Calculated properties

CdCaH2O2F2 in Pm, No. 6 by HSE06 hybrid DFT -> computed smallest direct gap 5.057 eV
AgCuZnGeTe4 in I-4, +1.5% biaxial strain in the (001) plane, other dimensions held by HSE06 hybrid DFT (remark: doubtful) -> computed smallest direct gap 0.360 eV
ZrGeO4 in I41md by DFT (PBEsol) -> computed smallest direct gap 1.975 eV
ordered Ca2NCl0.5I0.5 in R-3m, No. 166, (11-20)-plane biaxial strain: +2.4%, cell clamped out of plane by r2SCAN+D4 -> computed smallest direct gap 2.811 eV
ClF5 (chlorine pentafluoride) in Cmc21, No. 36 by HSE06+D3(BJ) -> computed smallest direct gap 5.870 eV
scandium indium sulfide (ScInS2) in P63/mmc, No. 194, (0001) biaxial strain, ε = -1.5% by DFT (PBEsol) -> computed smallest direct gap 1.319 eV
ordered Mg2In0.5Ga0.5NbN4 in Pm, No. 6 by mBEEF -> computed smallest direct gap 3.395 eV
NaBrF2 in P63/mmc, -1.5% uniaxial strain along [0001] by DD-r2SCANH -> computed smallest direct gap 5.759 eV
Sc2Te2Se in Cc, No. 9, shear strain of +3% between the [010] and [001] directions by HSE06 hybrid DFT -> computed smallest direct gap 1.340 eV, energy relative to the unstrained cell 2.874 meV/atom, shear stress 1.086 GPa
monoclinic hafnium oxide, uniaxial strain ε = -3.6% along [100] by HSE06 hybrid DFT -> computed smallest direct gap 5.922 eV; vs expt.: unstrained HfO2 (monoclinic, P21/c): smallest direct gap 5.61 eV (powder, 300 K, diffuse reflectance)
magnesium indium aluminum oxide (MgInAlO4) in R3m, No. 160 by GW (G0W0 from r2SCAN) -> computed smallest direct gap 5.007 eV
Ca4SnN4 in P-1 by r2SCAN+rVV10 -> computed smallest direct gap 1.587 eV
Al2InP2Sb in Cm, No. 8, [100] axis strained by +2.4%, remaining dimensions unchanged by HSE06 hybrid DFT -> computed smallest direct gap 1.685 eV
barium tantalum niobium oxide (BaTaNbO6) in Cm, No. 8 by r2SCAN+SOC -> computed smallest direct gap 4.199 eV
NaCl-type magnesium telluride, P = 2 GPa by AM05 -> computed smallest direct gap 2.354 eV; vs expt.: MgTe (F-43m) at ambient pressure: band gap 3.5 eV (quoted in the Experimental column of Table 1)
yttrium gold selenide (YAuSe2) in C2/m, No. 12 by DSH -> computed smallest direct gap 3.512 eV
lead cadmium tin selenide (PbCdSn2Se4) in C2/m, No. 12 by HSE06 hybrid DFT -> computed smallest direct gap 1.012 eV
ZrSiC2 in P3m1, No. 156, (0001) biaxial strain, ε = +2.4% by QSGW -> computed smallest direct gap 1.566 eV
ordered MgBr0.5I1.5 in Pm, No. 6, uniaxial strain ε = -3% along [010] by HSE06+D3 -> computed smallest direct gap 4.479 eV, energy relative to the unstrained cell 4.679 meV/atom, uniaxial stress, positive in tension -1.499 GPa
C2F6S in P21/m, at 1 GPa by HSE06+D3(BJ) -> computed smallest direct gap 6.924 eV
yttrium scandium aluminum nitride (Y2Sc2AlN5) in R3m, No. 160, uniaxial strain ε = -2% along [1-100] by HSE06 hybrid DFT -> computed smallest direct gap 1.937 eV, energy relative to the unstrained cell 4.627 meV/atom, uniaxial stress, positive in tension -6.334 GPa
CoLaPoO6 in P312, No. 149, (0001) biaxial strain, ε = +1.5% by HSE06 hybrid DFT -> computed smallest direct gap 3.035 eV
MgGa2HfO6 in R3 by r2SCAN+D3(BJ)-ATM -> computed smallest direct gap 4.448 eV
lead silver selenide (PbAg2Se2) in P-3m1, No. 164 by HSE12s -> computed smallest direct gap 1.116 eV
RbAlBr6 in P1 by revTPSS -> computed smallest direct gap 2.477 eV
sodium copper selenide (NaCuSe) in P63/mmc, No. 194 by OFR2 -> computed smallest direct gap 0.264 eV
Ga3InNP2As in Pmm2, No. 25, (001)-plane biaxial strain: +3%, cell clamped out of plane by HSE06 hybrid DFT -> computed smallest direct gap 0.553 eV
magnesium mercury oxide (Mg5HgO6) in Amm2, No. 38 by r2SCAN50 -> computed smallest direct gap 5.729 eV
Ti3GeO8 in Pmmm, No. 47, using the Sn3GeO8 cell parameters by MS1 -> computed smallest direct gap 1.219 eV
ZrRb2ClI3Br2 in Cm, No. 8, [001] axis strained by +3%, remaining dimensions unchanged by HISS -> computed smallest direct gap 3.432 eV, energy relative to the unstrained cell 1.557 meV/atom, uniaxial stress, positive in tension 0.393 GPa
K2NiF4-type ZrBa2O4, P = 9 GPa by DFT (PBEsol) -> computed smallest direct gap 3.140 eV
NbS2F2 in P-1, No. 2, P = 4 GPa by HSE06+D3(BJ) -> computed smallest direct gap 2.669 eV